DFT results

We ran HSE06 on CaMgSeS (Amm2) and found that its computed bandgap is 3.6 eV.
We ran BEEF-vdW on HfPd3Au2 (Cmmm) and found that its computed bandgap is 0.0 eV.
When GaPSiS (P3m1) is calculated with HSE06+D3(BJ), the computed bandgap is 1.7 eV.
In the lab, PbS0.5Se0.5 (alloy, Fm-3m) shows a band gap of 0.33 eV (300 K). When Pb2SeS (P4mm) is calculated with HSE06, the computed bandgap is 0.6 eV.
We ran GGA-PBEsol on Ga4CO4 (I-4) and found that its computed bandgap is 2.1 eV.
When GaAlAs2 (R-3m) is calculated with HSE06, the computed bandgap is 0.0 eV.
We ran ωB97X on K2TlTaSe4 (I-42m) (-1.2% biaxial strain in the (001) plane) and found that its computed bandgap is 7.4 eV.
When ordered SbSeI0.5Cl0.5 (C2/m) is calculated with HSE06+D3(BJ), the computed bandgap is 0.9 eV.
We ran HSE06 on ordered Hf0.75Ti0.25C (Pmmm) and found that its computed bandgap is 0.0 eV.
When RbIF6 (R-3) (on the lattice of CsIF6) is calculated with DD-RSH-CAM, the computed bandgap is 8.1 eV.
As measured, MgSnO3 (phase not stated) has an optical gap of 3.38 eV (film, direct allowed, spray-deposited from 1:1 Mg:Sn solution, annealed at 500 C, Tauc plot). When MgSnO3 (P2_1/m) (-2.4% uniaxial strain along [010], other dimensions held) is calculated with DSH, the computed bandgap is 6.1 eV.
When SnSi2Ge3 (Cm) is calculated with LC-ωPBE, the computed bandgap is 5.0 eV.
When TaV2SiC4 (P3m1) is calculated with TM, the computed bandgap is 0.0 eV.
When Rb2ThAu2Se4 (C2/m) (on the lattice of Rb2ThAu2Te4) is calculated with HSEsol, the computed bandgap is 1.7 eV.
We ran OFR2 on ZrAgCu4 (F-43m) and found that its computed bandgap is 0.0 eV.
We ran GGA-PBEsol on LaTi2MgC (P4/mmm) and found that its computed bandgap is 0.0 eV.
When ordered In0.75Ga0.125Al0.125As (R3m) is calculated with HISS+SOC, the computed bandgap is 0.7 eV.
When HfTaNbSi6 (P2) is calculated with r²SCAN, the computed bandgap is 0.0 eV.
When ordered In0.5Al1.5NAs (P3m1) (+1.2% shear strain between [1-100] and [11-20]) is calculated with revTPSS, the computed bandgap is 0.0 eV.
As measured, SrCuO2 (Cmcm) at ambient pressure has a band gap of 1.42 eV (single crystal, 300 K, polarized absorption). We ran GGA-PBEsol on orthorhombic SrCuO2 (at 2.5 GPa) and found that its computed bandgap is 0.0 eV.
When Sr2HfO4 (Pbam) (-3% biaxial strain in the (001) plane) is calculated with HSE06, the computed bandgap is 5.0 eV.
We ran HSE06 on La4Mg3Ga (R-3m) and found that its computed bandgap is 0.0 eV.
We ran GGA-PBEsol on Mo4W5 (P-3m1) (on the lattice of Ta4W5) and found that its computed bandgap is 0.0 eV.
When Ba2IrZnN (P4/mmm) is calculated with HISS, the computed bandgap is 0.0 eV.